DFT results

formula	space group	case	method	remark	result	measured
L12 Fe3Pt	-	ε_biax = +2% in the (001) plane	PBE	-	lowest optical-branch frequency at the BZ center (negative for an imaginary mode) 124.8 cm-1	-
MgWO4	Cmcm	-	PBEsol	-	ρ 5.683 g/cm3; mean NN distance 1.828 Å; lattice parameter a 5.772 Å; unit-cell edge length b 8.643 Å; unit-cell parameter c 6.376 Å; ⟨d⟩ from the W site to its 4 NNs 1.792 Å	MgWO4 (P2/c): density = 6.89 g/cm³
scheelite-type CaMoO4	I4_1/a, #88	-	GLLB-SC	-	calculated band-gap energy 5.47 eV	band gap = 3.79 eV (tetragonal scheelite, powder, UV-vis diffuse reflectance)
KLaZr2O6	Amm2	-	r2SCAN	-	volume per atom 14.2 Å³/atom	-
MnP-type PdSi	Pnma, #62	ε_biax = +0.75% in the (001) plane	PET-OMat-S (machine-learned potential)	-	volume per atom 15.2 Å³/atom	unstrained PdSi (Pnma): volume = 14.51 Å³/atom (diffraction)
Pb2NbTiO6	P4/mmm	-	PBE	-	lowest optical-branch frequency at the BZ center (negative for an imaginary mode) -35.87 cm-1	-
BaV2O4	Pca2_1, #29	-	PBE+U	-	lattice parameter a 12.92 Å; unit-cell edge length b 5.123 Å; unit-cell parameter c 5.839 Å	-
NbMo3N4	P-6m2, #187	ε_biax = +2% in the (10-10) plane	r2SCAN	-	volume per atom 10.5 Å³/atom	-
NaLaTi2O6	P4/mmm, #123	+1.6% uniaxial strain parallel to [110]	PBEsol	-	volume per atom 11.6 Å³/atom	-
Ge4PbC3	P3m1	on the lattice of Ge4SnC3	r2SCAN	-	average DOS within approximately ±0.2 eV of the Fermi level 0.200 states/eV per atom	-
Hf2PdPtGeSi	Pmm2, #25	-	PET-OMat-S (machine-learned potential)	-	lowest optical-branch frequency at the BZ center (negative for an imaginary mode) 96.06 cm-1	-
Ag	Im-3m	-	SevenNet-l3i5 (machine-learned potential)	-	volume per atom 18.2 Å³/atom	Ag (Fm-3m): volume = 17.06 Å³/atom (diffraction)
VSe	P6_3mc, #186	-	LDA	doubtful: it includes the strain energy of another functional's geometry	relative energy (rocksalt phase = 0) 180.6 meV atom⁻¹	-
rock-salt HfN	Fm-3m	-	rev-vdW-DF2	-	C44 116.9 GPa; ν (Hill average) 0.260; polycrystalline longitudinal elastic wave velocity vl 5.991 km s⁻¹; transverse acoustic velocity vT in polycrystalline form 3.413 km s⁻¹; Debye temperature ΘD from the average sound velocity 500.2 K	C44 = 150 GPa (rock salt), Poisson's ratio = 0.28 (sound velocity), Debye temperature = 421 K (B1, calorimetric, computed per mole of metal atoms, not per mole of all atoms, low-temperature specific heat)
ordered InTe0.5Se0.5	-	nanosheet, ε_biax = +2% in plane	PBE	-	mean NN distance 2.797 Å; thickness between the outermost atoms 5.389 Å; d_min(Te–first shell) 2.869 Å; longest Te bond length in the first coordination shell 2.869 Å	-
zinc-blende AlP	F-43m, #216	-	PBE+D3(BJ)	-	volume per atom 20.3 Å³/atom	-
ordered Ge0.875Si0.125	Cmm2, #35	ε_biax = +2% in the (001) plane	r2SCAN	-	lattice parameter a 8.101 Å; unit-cell edge length b 13.39 Å; unit-cell parameter c 6.827 Å; ρ 4.812 g/cm3; mean NN distance 2.438 Å; d_min(Ge–first shell) 2.404 Å	-
CuInO2	P4mm, #99	-	PET-OMat-S (machine-learned potential)	-	volume per atom 13.4 Å³/atom	CuInO2 (R-3m): volume = 13.60 Å³/atom (diffraction)
Y2VCrO6	P4/mmm, #123	-	SevenNet-0 (machine-learned potential)	-	volume per atom 11.7 Å³/atom	-
V2Te3	R-3, #148	-	MACE-MPA-0 (machine-learned potential)	-	volume per atom 25.0 Å³/atom	-
Zr4HfCN4	R3m	-	PBE	-	average DOS within approximately ±0.2 eV of the Fermi level 0.316 states/eV per atom	-
MoReS4	-	nanosheet	PBE	-	average DOS within approximately ±0.2 eV of the Fermi level 0.556 states/eV per atom	-
rutile SnO2	-	ε_biax = +3% in the (001) plane	rigid-ion Morse (force field)	without LO-TO splitting	highest-frequency Γ mode without LO–TO splitting 791 cm-1	unstrained SnO2 (rutile, P42/mnm): highest zone-centre phonon = 782 cm⁻¹ (single crystal, B2g)
BP	R3m, #160	-	LDA	-	arithmetic mean of the Voigt and Reuss shear moduli 50.29 GPa; Hill-averaged Young's modulus 121.7 GPa; C11 425.9 GPa; C12 114.4 GPa; C13 0.31 GPa	BP (F-43m): shear modulus = 136 GPa, Young's modulus = 324 GPa
TiIn	Pm-3m, #221	using the HfIn cell parameters	PBEsol	-	average DOS within approximately ±0.2 eV of the Fermi level 1.360 states/eV per atom; near-EF spin polarization 29.54 %; highest spin moment of any atom 0.594 μ_B	-
ReMoO6	Pmm2, #25	-3% uniaxial strain parallel to [010]	PBEsol	-	average DOS within approximately ±0.2 eV of the Fermi level 0.154 states/eV per atom; uniaxial stress (+ tensile, − compressive) -14.79 GPa	-
PdAuSn8	C222	-1.5% uniaxial strain along [010]	LDA	-	volume per atom 23.5 Å³/atom	-
ordered Hf0.5Ti0.5Si	Pmc2_1, #26	ε_biax = +4.5% in the (001) plane	revTPSS	-	average DOS within approximately ±0.4 eV of the Fermi level 0.352 states/eV per atom	-
RuCo	Pm-3m, #221	-	MACE-MPA-0 (machine-learned potential)	-	E_form 0.33 eV atom⁻¹	-
Sr2Cr5C4	C2/m	-	PBE	-	E_form 0.17 eV atom⁻¹	-
BaPbTi2O6	I4mm, #107	ε_biax = +1.6% in the (001) plane	HSEsol	-	calculated direct band gap 3.386 eV	-
orthorhombic tridymite (SiO2)	C222_1, #20	ε_biax = +1% in the (001) plane	PBEsol	-	volume per atom 15.7 Å³/atom	unstrained SiO2 (C2221): volume = 15.08 Å³/atom (diffraction)